First-principles data

* ordered Ge0.75Si0.25 [R-3m], +0.5% (0001) biaxial strain: PBE (remark: without LO-TO splitting) top optical phonon 449 cm⁻¹
* PbGeC2 [P-4m2], -2% [110] uniaxial strain: PBEsol (remark: without LO-TO splitting) top optical phonon 641 cm⁻¹
* ZnS [P6_3mc], keeping the ZnSe lattice: PBE (remark: without LO-TO splitting) top optical phonon 259 cm⁻¹ [experiment: unstrained ZnS (F-43m): highest zone-centre phonon 277 cm⁻¹ (Raman scattering at room temperature)]
* ordered Ba0.5Sr0.5Ga4 [C2/m]: PET-MAD-S 1.6 (machine-learned potential) (remark: without LO-TO splitting) top optical phonon 219 cm⁻¹